crystal, space group, system, functional, remark, result, lab value
GaPtMg2, F-43m, -, LDA, -, density of states within about 0.2 eV of the Fermi level 0.253 states/eV per atom; mean Fermi velocity 10.38 10⁵ m/s, -
Mo3TiSe8, P-6m2, -, rVV10, -, volume 21.7 Å³/atom, -
Sn2NiCo, Pmma, -, SevenNet-0 (machine-learned potential), -, lowest optical phonon at the zone centre (negative if imaginary) 53.10 cm⁻¹, -
NiPtCo, Imm2, +0.75% [100] uniaxial strain, LDA, -, net moment 0.90 μB/atom, -
ZnCdSiGeO6, R3, -, MACE-MPA-0 (machine-learned potential), -, bulk modulus 101 GPa, -
Pb3Sr, Pm-3m, +1% (111) biaxial strain, PET-OMAD-S (machine-learned potential), -, volume 30.6 Å³/atom, unstrained Pb3Sr (P4/mmm): volume 30.84 Å³/atom (diffraction)
BeMnSeS, Pmm2, -, BLYP, not the ground state, hole mass (harmonic mean over directions) 0.488 m_e; largest spin moment on one atom 4.438 μB, -
ZnCd5S5Se, P2, +1.5% [001] uniaxial strain, r2SCAN, -, volume 25.0 Å³/atom, -
Li6O2ClBr, P4/mmm, -2% biaxial strain in the (001) plane, PBEsol, -, computed band gap 4.36 eV, -
MnBr2, -, "nanosheet, +1% in-plane biaxial strain", MACE-MPA-0 (machine-learned potential), without LO-TO splitting, top optical phonon 210 cm-1, -
AlGa3P3As, Amm2, -2.4% [100] uniaxial strain, PBE, -, computed band gap 1.10 eV, -
ScGaO3, C2/m, -, PBEsol, doubtful, hole mass (harmonic mean over directions) 1.361 m_e, -